DFT results

| formula | symmetry | system | functional | remark | computed band-gap energy [eV] | experiment |
|---|---|---|---|---|---|---|
| Sn3S2Se4 | R3 | sheet, 2 layers | HSE06@PBE | - | 1.53 | - |
| rock-salt AgCl | Fm-3m | (0 0 1) slab, 5.4 Å film | PBE0@PBE | - | 3.59 | bulk AgCl (Fm-3m): band gap = 3.2 eV (298 K) |
| LiMnVO4 | Cmcm | - | HSEsol | not the ground state | 2.35 | - |
| fluorite-type CoSi2 | Fm-3m | (1 1 0) slab, 7.5 Å film | DFT-PBE | - | 0.00 | - |
| InGaSSe | P63mc | sheet, 4 layers | PBE+D3(BJ) | - | 0.86 | - |
| MgSn3O4 | P21/m | - | DFT-PBE | - | 0.43 | - |
| BiSbSeTe2 | R3m | - | optB88-vdW | - | 0.25 | - |
| ordered RuGe0.5Si0.5 | Pmn21 | - | DFT-PBE | - | 0.00 | RuGe0.5Si0.5 (alloy, P213): band gap = 0.2 eV (electrical transport) |
| ordered SrHf0.5Zr0.5O3 | P21/c | - | HSE06@PBE | - | 5.75 | - |
| marcasite RuP2 | - | (1 0 0) slab, 7.7 Å film | DFT-PBEsol | - | 0.00 | bulk RuP2 (Pnnm): optical gap = 0.8 eV (single crystal, 298 K, contains 0.85 wt% Sn from flux, optical absorption edge) |
| ordered AlP0.2As0.8 | Cm | (0 1 0) slab, 6.0 Å film | HSE06@PBE | - | 0.93 | - |
| In2AlAs3 | I-4m2 | (1 0 0) slab, 10.5 Å film | HSEsol | - | 1.35 | - |
| Li2AgIn | F-43m | - | DFT-r2SCAN | - | 0.00 | - |
| ordered W0.5Mo0.5Se1.5Te0.5 | P3m1 | - | PBE+D3(BJ) | - | 0.65 | - |
| α-cristobalite SiO2 | P43212 | - | HSE06@PBE | - | 7.41 | SiO2 (phase not stated): band gap = 8.8 eV |
| ordered Ga0.75Al0.25P0.75As0.25 | Cm | (0 1 0) slab, 3.9 Å film | HSE06@PBE | - | 2.63 | - |
| Ga6Se5S | - | ultrathin sheet | SCAN | - | 2.61 | - |
| InAgTe2 | P-421m | (100) surface, 7.3 Å film | DFT-PBE | - | 0.77 | bulk InAgTe2 (chalcopyrite, I-42d): band gap = 0.97 eV (300 K) |
| CdZnO2 | Cm | - | DFT-HSE06 | - | 1.54 | - |
| 1T-SnSe2 | P-3m1 | ultrathin sheet, 3 layers | DFT-PBE | - | 0.65 | bulk SnSe2 (CdI2 type (C6), P-3m1): band gap = 1.0 eV (indirect) |
| GeSi2N4 | P21/m | (0 1 0) slab, 5.9 Å film | DFT-PBEsol | - | 1.60 | - |
| L21 CrCo2Al | - | (1 1 0) slab, 4.0 Å film | WC | - | 0.00 | bulk CrCo2Al (L2_1, Fm-3m): band gap = 0 eV (metallic, no gap) |
| NbMoAs4 | C2/m | (1 0 0) slab, 8.4 Å film | DFT-PBEsol | - | 0.00 | - |
| TaMo | Cmmm | (1 0 0) slab, 11.3 Å film | DFT-r2SCAN | - | 0.00 | - |
| α-GeTe | - | (11-20) slab, 4.2 Å film | DFT-PBE | - | 0.53 | bulk GeTe (R3m): optical gap = 0.8 eV (crystalline, approximate absorption edge, probably Burstein-shifted above the true gap) |
| PtS2 | P-3m1 | sheet, 1 layer | DFT-HSE06 | - | 2.72 | PtS2 (1T layered, P-3m1): band gap = 1.03 eV (few layers, film, 3.8 nm, 77 K, STS) |
| AlSb | - | - | GW (G0W0 from PBE) | - | 1.65 | band gap = 1.63 eV (300 K) |
| PtNiGe2 | Pmc21 | (0 1 0) slab, 11.9 Å film | DFT-PBE | - | 0.00 | - |
| MgSnSSe | R3m | - | DFT (LDA) | - | 0.29 | - |
| wurtzite HgSe | - | (11-20) slab, 8.7 Å film | DFT (LDA) | - | 0.77 | bulk HgSe (F-43m): band gap = 0.0 eV (zero-gap material) |
| LiMgCo12P8 | P-6m2 | - | DFT-r2SCAN | - | 0.00 | - |
| HAlO2 | - | ultrathin sheet | HSE06@PBE | - | 5.92 | - |